MnS in P63/mmc, ε_[11-20] = -1.6%, uniaxial
functional: HSE03
maximum site-projected spin moment: 4.265 μ_B
experiment: unstrained MnS (α, Fm-3m): ordered moment 5 μB (for Mn, low temperature, neutron diffraction)

wurtzite-derived ZnSiN2, under +6.75% shear between [010] and [001]
functional: WC
calculated E_g: 2.99 eV

FeCo3 in Pmmm
functional: PBEsol
mean density of states in a window of roughly ±0.2 eV centred on E_F: 1.002 states/eV per atom
mean Fermi velocity ⟨v_F⟩: 3.045 10⁵ m/s
spin polarization near E_F: -55.41 %
maximum site-projected spin moment: 2.439 μ_B

ZrSi3O8 in C222
functional: GW (G0W0 from PBE)
calculated E_g: 6.57 eV

InGaAs2 in P3m1
functional: mBJ
calculated E_g^dir: 0.351 eV
experiment: Ga0.5In0.5As (alloy, F-43m): band gap 0.72 eV (polycrystal, 300 K, direct, n = 5e16 to 2.5e18 cm-3, photoconductivity)

Mg2SnGeO6 in R3
functional: rigid-ion Morse (force field)
remark: without LO-TO splitting
ω_max(Γ): 805 cm^-1

Ba4Hf3ZrS12 in P-1
functional: PET-OMat-S+D3(BJ) (machine-learned potential)
V/N: 24.3 Å3/atom

NiGe in Pm-3m
functional: PBE
V/N: 13.2 Å3/atom
experiment: NiGe (Pnma): volume 13.40 Å³/atom (diffraction)

In3NAsSb in P3m1, at a pressure of 1 GPa
functional: PBEsol
cell parameter a: 4.078 Å
lattice parameter c: 20.79 Å
crystal density: 6.156 g cm⁻³
⟨d_NN⟩: 2.436 Å
shortest center-to-vertex distance in the As coordination polyhedron: 2.553 Å
d_max from As to its first coordination shell: 2.595 Å

WMoO6 in P21/m, P21/m ordering, 0% unlike pairs
functional: PBE
remark: doubtful: it includes the strain energy of another functional's geometry
formation energy: -2.01 eV/atom

MgNb2O6 in Cmmm
functional: HSE06@PBE
calculated E_g^dir: 4.210 eV
experiment: MgNb2O6 (Pbcn): optical gap 4.2 eV (single crystal, 15 K, optical absorption edge)

LiAsF6 in R-3, (10-10) biaxial strain, ε = +1%
functional: HSE06@PBE
calculated E_g: 7.40 eV

HoTiFe11 in Imm2
functional: PBE
V/N: 12.9 Å3/atom

Pb3MgSnS5 in I4mm, +3% biaxial strain in the (100) plane
functional: LDA
remark: doubtful: the gap is so narrow that the bands may be crossed or inverted
calculated E_g^dir: 0.256 eV

WS2, freestanding sheet, uniaxially strained by +3% along a shortest lattice vector
functional: WC
calculated E_g: 1.69 eV

Li2CaSiO4 in I-42m, at a pressure of 10 GPa
functional: PET-MAD-S 1.6 (machine-learned potential)
V/N: 9.4 Å3/atom
experiment: Li2CaSiO4 (I-42m) at ambient pressure: volume 10.33 Å³/atom (diffraction)

GeSiO4 in P21
functional: SevenNet-0 (machine-learned potential)
V/N: 15.5 Å3/atom

SnCd2Te3 in I4/mmm
functional: PET-MAD-S 1.6 (machine-learned potential)
elastic stiffness c44: 19.58 GPa

Al2TaNbO8 in C2
functional: MACE-MPA-0 (machine-learned potential)
remark: doubtful; without LO-TO splitting
ω_max(Γ): 766 cm^-1

K6TiCr2F18 in P321
functional: PBE+U
cell parameter a: 10.14 Å
lattice parameter c: 5.845 Å

Zr2SnPtSe8, freestanding sheet
functional: PBE
CBM depth below vacuum: 5.01 eV

Al4SeS3 in P3m1
functional: GW (G0W0 from PBE)
calculated E_g^dir: 3.322 eV

TaReS2Te2 in P3m1, (0001) biaxial strain, ε = -1.5%
functional: PBE
mean density of states in a window of roughly ±0.2 eV centred on E_F: 0.869 states/eV per atom

InSbSe2Te, freestanding sheet, in the BiSbSe2Te lattice
functional: HSE06
remark: doubtful
CBM depth below vacuum: 4.92 eV

Ba2ZrTiO6 in Amm2, +1% uniaxial strain along [100]
functional: LDA+U
electron effective mass m*: 0.69 mₑ

Ti3C2Si in P63/mmc, +3% biaxial strain in the (0001) plane
functional: PBEsol
mean density of states in a window of roughly ±0.4 eV centred on E_F: 0.323 states/eV per atom

TaNb4C5 in Amm2
functional: PET-OMat-S (machine-learned potential)
lowest Γ-point phonon frequency excluding acoustic modes (imaginary reported as negative): 46.99 cm^-1

Mg5Cd3Se8 in P222
functional: GLLB-SC
electron effective mass m*: 0.20 mₑ

SnGeC3 in R3m
functional: r2SCAN
formation energy: 1.01 eV/atom

Pb2SSe in R-3m
functional: MACE-MPA-0 (machine-learned potential)
remark: without LO-TO splitting
ω_max(Γ): 179 cm^-1

wurtzite ZnO
functional: LDA
V/N: 11.5 Å3/atom
experiment: volume 11.90 Å³/atom (293 K, diffraction)

Sn2PtS4Se2 in P-3m1
functional: GW (G0W0 from PBE)
calculated E_g: 0.77 eV